{"formula": "MoO3", "sg": "P6_3cm, No. 185", "xc": "r²SCAN", "heat of formation [eV per atom]": -2.06, "measured": "MoO3 (Pnma): formation enthalpy = -746.1 kJ/mol (298 K)"}
{"formula": "KZn7Pd7TaF48", "sg": "P1, No. 1", "xc": "r²SCAN0", "heat of formation [eV per atom]": -2.14}
{"formula": "Ga2Te5", "sg": "I4/m, No. 87", "xc": "a learned potential, on slabs that it relaxed and DFT didn't", "Wulff-averaged surface energy from slabs optimized by a machine learning interatomic potential without DFT relaxation [J m-2]": 0.39, "Wulff area fraction of the main facet family from slabs relaxed with a machine-learning potential but not with DFT [%]": 24, "Wulff shape flatness (MLIP-relaxed slabs, no DFT relaxation)": 1, "Wulff shape elongation (MLIP-relaxed slabs, no DFT relaxation)": 1.53, "Wulff particle sphericity Ψ (surface slabs relaxed by a machine-learning force field, not DFT)": 0.94}
{"formula": "monoclinic MgWO4", "case": "neutral O vacancy defect", "xc": "r²SCAN with the RPA's correction", "RPA-corrected E_f(V_O) [eV]": 5.60}
{"formula": "Ti2InN MAX phase", "case": "(10-12) facet", "xc": "r²SCAN", "vacuum work function [eV]": 3.53}
{"formula": "Ti2NbAl3", "sg": "Cmmm, No. 65", "xc": "r²SCAN", "bulk modulus K [GPa]": 132}
{"formula": "Zn5SbO7F", "sg": "P213", "xc": "HSE", "theoretical smallest direct gap [eV]": 3.39, "theoretical density [g/cm^3]": 6.05, "decomposition energy (negative if stable) [meV/atom]": -3}
{"formula": "FeSiP6", "sg": "C2/m, No. 12", "xc": "r²SCAN", "lowest energy change on exchanging the positions of two dissimilar atoms [eV]": 0.30}
{"formula": "Y2MgPdO6", "sg": "P2_1/c, No. 14", "xc": "r²SCAN", "heat of formation [eV per atom]": -2.73}
{"formula": "ThAl4C4", "sg": "I4/m, No. 87", "xc": "r²SCAN+rVV10", "modulus of rigidity (G) [GPa]": 114, "Young's modulus E [GPa]": 282}
{"formula": "Mg2Fe3Ni9P7", "sg": "P-6", "xc": "r²SCAN", "decomposition energy (negative if stable) [meV/atom]": -3, "D(E_F) [per eV per atom]": 0.46}
{"formula": "Na5Li(C2O4)3", "sg": "P-1, No. 2", "xc": "r²SCAN+rVV10", "self-trapped hole (STH) binding energy [eV]": 1.32, "position of the hole polaron level relative to the valence band edge [eV]": 3.28}
{"formula": "Mg2Sb4SiBr8", "sg": "P3m1, No. 156", "xc": "r²SCAN+rVV10", "heat of formation [eV per atom]": -0.93}
{"formula": "Ag3Bi4O12", "sg": "Im-3, No. 204", "xc": "r²SCAN", "cell volume per atom [Å3/atom]": 14.6}
{"formula": "Gd8Si4O19", "sg": "P2_1, No. 4", "xc": "r²SCAN", "theoretical density [g/cm^3]": 6.74, "decomposition energy (negative if stable) [meV/atom]": 23, "cohesion energy [eV per atom]": 6.88}
{"formula": "KGdAc2O4I2", "sg": "P4/mmm, No. 123", "xc": "an estimate of Ce³⁺'s light (PBEsol ΔSCF and a learned potential's force constants, scaled to measurement)", "predicted energy of the 5d–4f luminescence of Ce³⁺ [eV]": 1.96}
{"formula": "K2CuVTe4", "sg": "Fddd, No. 70", "xc": "r²SCAN+rVV10", "theoretical density [g/cm^3]": 4.49, "decomposition energy (negative if stable) [meV/atom]": 31, "cohesion energy [eV per atom]": 3.30}
{"formula": "half-Heusler HfCoSb", "case": "(110) facet, no spin", "xc": "r²SCAN+rVV10", "surface energy [J m-2]": 2.20}
{"formula": "BeZnAsI", "sg": "Cc", "xc": "HSE", "theoretical smallest direct gap [eV]": 2.81, "theoretical E_g^SOC [eV]": 2.59}
{"formula": "Hf2TiNb4C5", "sg": "P-3m1, No. 164", "case": "neutral C vacancy defect", "xc": "r²SCAN", "M_tot(with vacancy) − M_tot(pristine) [μ_B]": 0.00}
{"formula": "Sc2V3Si4", "sg": "Pnma, No. 62", "xc": "r²SCAN", "bulk modulus K [GPa]": 151}
{"formula": "WIr", "sg": "P2/m", "xc": "r²SCAN", "magnetic moment per atom [μB/atom]": 0.00}
{"formula": "LiAg2CeF6", "sg": "Fm-3m, No. 225", "xc": "HSE", "cell volume per atom [Å3/atom]": 15.3}
{"formula": "Cu11Au7Si2", "sg": "C2, No. 5", "case": "(111) facet", "xc": "r²SCAN", "surface energy [J m-2]": 1.23}
{"formula": "Ir5Si4", "sg": "R-3m, No. 166", "xc": "r²SCAN", "remark": "the magnetic order is undecided", "magnetic moment per atom [μB/atom]": 0.03}
{"formula": "ZnAl2P2S", "sg": "Pca21", "xc": "HSE", "theoretical band gap E_g [eV]": 3.17}
{"formula": "Ba3Pd4", "sg": "Immm, No. 71", "xc": "r²SCAN", "theoretical density [g/cm^3]": 6.95, "cohesion energy [eV per atom]": 3.77, "D(E_F) [per eV per atom]": 0.202}
{"formula": "InSb3(PO4)6", "sg": "Pc", "xc": "r²SCAN", "position of the hole polaron level relative to the valence band edge [eV]": 2.67, "self-trapped hole (STH) binding energy [eV]": 1.13}
{"formula": "ScAl3N4", "sg": "Amm2, No. 38", "case": "Cl interstitial", "xc": "the study of a defect (r²SCAN, against HSE06's band edges)", "ΔH_f of the defect at E_F = E_VBM + E_g/2 in its most favorable growth limit [eV]": 6.41, "formation energy of interstitial Cl at mid-gap, referenced to elemental Cl [eV]": 4.26}
{"formula": "Cu6Te3S", "sg": "R3c, No. 161", "xc": "r²SCAN+rVV10", "cell volume per atom [Å3/atom]": 18.6}
{"formula": "Ru3Si", "sg": "Pnma", "xc": "r²SCAN", "magnetic moment per atom [μB/atom]": 0.00}
{"formula": "Na2Ni2C6O15", "sg": "R-3c, No. 167", "xc": "r²SCAN+U", "theoretical smallest direct gap [eV]": 4.21}